DFT results

Formula  Space group  System  Method  Remark  Result  experimental value
wurtzite gallium nitride  -  +1% uniaxial strain along [0001]  GFN1-xTB (tight binding)  -  volume 13.0 Å³ per atom  unstrained GaN (P63mc): volume 11.52 Å³/atom (diffraction)
NbTaCSi  R3m  on the lattice of HfTaCSi  revPBE  -  calculated band gap 0.00 eV  -
ordered WGe₀.₅Si₁.₅  Amm2  -2.25% biaxial strain in the (001) plane  MACE-MPA-0 (machine-learned potential)  -  volume 13.4 Å³ per atom  -
silica  Pna2₁  +1.5% biaxial strain in the (001) plane  vdW-DF2  -  volume 14.5 Å³ per atom  unstrained SiO2 (P3221): volume 12.56 Å³/atom (diffraction)
GeSiS4  I-4  -  PBE  -  bulk modulus 22 GPa  -
ordered Sc₀.₅Al₀.₅N  R-3m  -  PBE  -  density 4.154 g/cm³; mean distance to the nearest neighbour 2.128 Å; lattice constant a 3.057 Å; lattice constant c 14.81 Å; mean distance from the Al site to its 6 nearest neighbours 2.101 Å  -
Al2SeS  -  sheet, +1% biaxial strain in its plane  PBE  without LO-TO splitting  top optical phonon 460 cm⁻¹  -
PbZrBa₂O₆  P4/mmm  -  SevenNet-l3i5 (machine-learned potential)  -  shear modulus (Hill average) 73.28 GPa; Young's modulus (Hill average) 184.2 GPa; elastic constant C11 241.8 GPa; elastic constant C12 69.81 GPa; elastic constant C13 69.67 GPa; elastic constant C33 234.3 GPa  -
Ti₂SrPbO₆  Fm-3m  on the lattice of BaSrTi2O6  r2SCAN  -  calculated band gap 2.31 eV  Pb0.5Sr0.5TiO3 (alloy): optical gap 3.55 eV (film)
ordered Ga₀.₅Al₀.₅Sb  P3m1  -  PBE+D3(BJ)  -  energy of formation -0.09 eV per atom  -
Bi2O3  R-3c  -  LDA  -  energy of formation -1.21 eV per atom  Bi2O3 (P21/c): formation enthalpy -577 kJ/mol (298 K)
zirconium disulfide  -  sheet  LDA  -  ionization potential 6.38 eV  -
Li₂Ca  Fd-3m  at 1.5 GPa  PBE  -  volume 25.5 Å³ per atom  Li2Ca (Fd-3m) at ambient pressure: volume 28.94 Å³/atom (diffraction)
ordered Sn₀.₁₂₅Ge₀.₈₇₅  P3m1  -  PBEsol  -  lattice constant a 4.088 Å; lattice constant c 13.44 Å; density 5.353 g/cm³; mean distance to the nearest neighbour 2.481 Å  -
MgPbS₂  P3m1  -  r2SCAN  -  hole mass (harmonic mean over directions) 0.647 m_e  -
SnGe₂SeTe₂  P-3m1  -  LDA  -  calculated band gap 0.00 eV  -